Simulation summary

According to PBEsol, TaPd [P4/nmm] has an incompressibility of 228 GPa.

At the rVV10 level, GeAs₂S₂Te₂ [R3m] shows a lowest optical-branch frequency at the BZ center (negative for an imaginary mode) of -55.55 cm⁻¹.

According to r2SCAN, ScGe₂SbSeS₄ [Cm] has a volume per atom of 24.0 A^3/atom.

According to HSE06, Mg3VRh4 [R-3m] has a DOS within ~0.2 eV of EF of 0.394 states/eV per atom.

At the SOGGA level, TiV3O6 [R3] (remark: doubtful) shows a volume per atom of 9.6 A^3/atom.

At the SOGGA11-X level, Cs2Ca2SbAs [P4mm] shows a computed band gap Eg of 3.44 eV.

When RbAu (Pm-3m) is measured, the volume is 34.64 Å³/atom (diffraction). At the LDA level, RbAu [P6̄m2] shows a volume per atom of 35.9 A^3/atom.

According to HSE06, Co₉Al₂Ga [Immm] (remark: doubtful: the cell isn't fully relaxed) has a DOS within ~0.4 eV of EF of 0.340 states/eV per atom, an electron spin polarization in an energy window around EF of -29.88 %, a max. atomic spin moment ms of 2.293 Bohr magnetons and a ΔE_mix vs. Fm3̄m Co₃Al and Fm3̄m Co₃Ga of 1.129 meV/atom.

According to LDA, Al2TeSe4 [I4/m] (-1% uniaxial strain along [110]) has a volume per atom of 24.5 A^3/atom.

At the vdW-DF-cx level, Al₃N₂P [I4̄m2] shows a heat of formation of -1.01 eV per atom.

At the PBEsol level, LaYP₂ [P4/mmm] shows a lattice parameter along the a axis of 4.107 Å, a c of 5.792 Å, a mass density of 4.926 g/cm³ and a mean NN distance of 2.896 Å.

According to MACE-MPA-0 (machine-learned potential), W4GaGe [P4/mmm] has a stiffness matrix element C44 of 91.35 GPa, a ν (Hill average) of 0.340, a polycrystalline longitudinal elastic wave velocity vl of 4.946 km s⁻¹, a transverse sound velocity vt of the polycrystalline aggregate of 2.434 km s⁻¹ and a Debye temperature (elastic) of 326.9 K.

According to r2SCAN, InAl₃P₂SbAs [Amm2] (under 4.5 GPa pressure) has a lowest optical-branch frequency at the BZ center (negative for an imaginary mode) of 21.58 cm⁻¹.

At the HSE06 level, LaBiInS4Cl [Cm] (remark: doubtful: it includes the strain energy of another functional's geometry) shows a ΔE_mix vs. C2/m Bi₂InS₄Cl and C2/m La₂InS₄Cl of -17.80 meV/atom.

At the r2SCAN+SOC level, In₄GaP₄Sb [Imm2] (under 3 GPa pressure) shows a volume per atom of 25.2 A^3/atom.

According to MACE-MPA-0 (machine-learned potential), Cs₆OTeS [P3m1] has a highest phonon frequency at q = 0 for the cell used in the calculation of 217.8 cm⁻¹.

According to PBEsol, zinc-blende BeS (biaxial ε∥ = +2%, (111) plane) has an elastic strain energy of 7.412 meV/atom and a mean in-plane stress σ∥ (positive = tensile) of 4.325 GPa.

At the PET-OMat-S+D3(BJ) (machine-learned potential) level, Ca₄Au₄As₃P [Cm] shows an incompressibility of 68 GPa.

According to vdW-DF2, Hf₄N₄AtBr₃ [Fmm2] has a volume per atom of 24.1 A^3/atom.

At the PBEsol+D3(BJ) level, In₂GaAlAsSb₃ [Cm] (remark: doubtful: it includes the strain energy of another functional's geometry) shows a heat of formation of -0.05 eV per atom.

According to MACE-MPA-0 (machine-learned potential), Ni₂Ge₂STe₃ [R3m] (remark: doubtful: it relaxed to a cell whose proportions differ from the given one's by over 8%) has a heat of formation of -0.13 eV per atom.

At the HISS level, MgTeO₄ [I4̄] shows a volume per atom of 23.2 A^3/atom.

At the HSE06 level, SrCaZr₂O₆ [Imm2] shows a computed band gap Eg of 5.30 eV.

According to CHGNet 0.3.0 (machine-learned potential), In4AlPAs4 [Imm2] (at 4.5 GPa) has a volume per atom of 25.5 A^3/atom.

Measurements on ZnTe (P63mc) find a band gap of 2.3 eV (nanostructure, micro-photoluminescence of single nanowires at room temperature). According to DD-r2SCANH, wurtzite ZnTe [P6₃mc] has a computed band gap Eg of 2.58 eV.

According to MS0, CaMgGa₂ [Fm3̄m] has a computed band gap Eg of 0.00 eV.

At the PET-OMat-S+D3(BJ) (machine-learned potential) level, LiCdSb [P6₃mc] shows a stiffness matrix element C44 of 14.35 GPa, a ν (Hill average) of 0.379, a polycrystalline longitudinal elastic wave velocity vl of 3.154 km s⁻¹, a transverse sound velocity vt of the polycrystalline aggregate of 1.393 km s⁻¹ and a Debye temperature (elastic) of 164.0 K.

At the r2SCAN level, GeSi₈C [R3m] (under 4 GPa pressure) shows a lowest optical-branch frequency at the BZ center (negative for an imaginary mode) of 73.16 cm⁻¹.

According to PBEsol, ZrW₂N₃ [Cm] has an incompressibility of 341 GPa.

According to PET-MAD-S 1.6 (machine-learned potential), Cd₃HgZn₃Te₇ [R3m] has an incompressibility of 41 GPa.

According to r2SCAN, Al₂PBi [Pmc2₁] (remark: doubtful) has a CBM effective mass of 0.18 mₑ.

At the r2SCAN+SOC level, BeHg3Te4 [P-43m] shows a volume per atom of 31.5 A^3/atom.